Simulation summary

Within GGA-PBE, PdAuAgBi in R-3m (pressurized to 20 GPa) is found to have an atomic volume of 17 Å^3/atom.

Within PET-OMat-S (machine-learned potential), NiCuSnBi in P3m1 is found to have an atomic volume of 19 Å^3/atom.

La2Pt3Pd3 in P-4m2 ((100)-plane biaxial strain: +1%) was studied in LDA, where its atomic volume equals 18 Å^3/atom.

Within PBE+D3(BJ), Cu in Fm-3m (at 4 GPa) is found to have an atomic volume of 11 Å^3/atom. Experimentally, Cu (Fm-3m) at ambient pressure has a volume of 11.81 Å³/atom (diffraction).

WMnO4 in Cmmm was studied in GGA-PBE, where its atomic volume equals 11 Å^3/atom. Experiment gives WMnO4 (P2/c) a volume of 11.53 Å³/atom (diffraction).

GeSiCSn in Cm (-1.5% biaxial strain in the (001) plane) was studied in GGA-PBE, where its atomic volume equals 18 Å^3/atom.

LiZnAuSn in F-43m was studied in GGA-PBEsol, where its atomic volume equals 17 Å^3/atom.

ordered Hg0.25Zn0.75Se0.5Te0.5 in Pmm2 (+1.5% uniaxial deformation along [100]) was studied in PET-MAD-S 1.6+D3(BJ) (machine-learned potential), where its atomic volume equals 27 Å^3/atom.

TaNb2VO10 in Pm was studied in PET-MAD-S 1.6 (machine-learned potential), where its atomic volume equals 13 Å^3/atom.

Ba2ZrTiO6 in P4/mmm (+2% biaxial strain in the (001) plane) was studied in GGA-PBE, where its atomic volume equals 14 Å^3/atom.

cubic cesium lead chloride in Pm-3m was studied in r²SCAN, where its atomic volume equals 37 Å^3/atom. Experimentally, CsPbCl3 (Pm-3m) has a volume of 35.22 Å³/atom (diffraction).

Within GGA-PBE, VNbC2 in P4/mmm is found to have an atomic volume of 10 Å^3/atom.

Within GGA-PBE, Cu2In5 in I4/mmm (pressurized to 8 GPa) is found to have an atomic volume of 19 Å^3/atom.

Ba2SrTi3O9 in P4mm (+2.4% biaxial strain in the (001) plane) was studied in rigid-ion Morse (force field) (remark: doubtful), where its atomic volume equals 13 Å^3/atom.

Within rigid-ion Morse (force field), Ba2TiSnO6 in P4/mmm ((110)-plane biaxial strain: +2%) is found to have an atomic volume of 14 Å^3/atom.

Within MACE-MPA-0 (machine-learned potential), HfSn3O6 in P4/mmm (pressurized to 6 GPa) is found to have an atomic volume of 13 Å^3/atom.

Within GGA-PBEsol, PbGe in P63/mmc is found to have an atomic volume of 25 Å^3/atom.

Within GGA-PBE, Ni5Pd3 in I4/mmm is found to have an atomic volume of 13 Å^3/atom.

Within PET-MAD-S 1.6 (machine-learned potential), ordered Al0.5Ga0.5As in P1 is found to have an atomic volume of 23 Å^3/atom.

ZrSnGe4Si2O16 in Cm was studied in SevenNet-0 (machine-learned potential), where its atomic volume equals 10 Å^3/atom.

Within LDA, IrPtCu9Al in Imm2 ((001)-plane biaxial strain: -4.5%) is found to have an atomic volume of 12 Å^3/atom.

Within PET-OMat-S (machine-learned potential), InGaAlN3 in Imm2 is found to have an atomic volume of 13 Å^3/atom.

Within LDA, ordered Sn0.5Ge0.5O in P4/nmm is found to have an atomic volume of 15 Å^3/atom.

VIn3O6 in R3 was studied in GGA-PBEsol, where its atomic volume equals 12 Å^3/atom.

Within r²SCAN, gold in Fm-3m is found to have an atomic volume of 18 Å^3/atom. As measured, it has a volume of 16.88 Å³/atom (293 K, diffraction).

TiNbN2 in P4/mmm ((001)-plane biaxial strain: +0.75%) was studied in GGA-PBEsol, where its atomic volume equals 10 Å^3/atom.

Within LDA, ordered Si0.5Ge0.5 in I-4m2 is found to have an atomic volume of 16 Å^3/atom.

Within PBE+D3(BJ), 3R-indium monoselenide (-0.8% uniaxial deformation along [11-20]) is found to have an atomic volume of 29 Å^3/atom.

NbSi5C3Ge3 in P3m1 was studied in GGA-PBE, where its atomic volume equals 15 Å^3/atom.

Within GGA-PBE, Co3Zn2 in R-3m (spins ferromagnetic) is found to have an atomic volume of 12 Å^3/atom.

BaSr2Sn3O6 in C2 (-2.4% biaxial strain in the (001) plane) was studied in r²SCAN, where its atomic volume equals 17 Å^3/atom.

Within GGA-PBE, Mo4GaCP2 in P-3m1 is found to have an atomic volume of 14 Å^3/atom.